hexagonal VCo3 [No. 194], -3% biaxial strain in the (10-10) plane | r²SCAN+rVV10 | mean atomic volume 10.0 Å^3/atom [experiment: unstrained VCo3 (P6/mmm): volume 11.21 Å³/atom (diffraction)]
PbZnS2 [I-42d] | r2SCAN | mean atomic volume 23.7 Å^3/atom
InGa3P2Sb2 [Cmm2], on the lattice of InAl3P2Sb2 | r2SCAN | Debye temperature Θ_D from the average sound velocity 304.9 K
monoclinic C2H12Ga2N2 [No. 14], at 1.5 GPa | rVV10 (remark: doubtful) | reciprocal of the direction-averaged inverse hole effective mass 2.340 m_0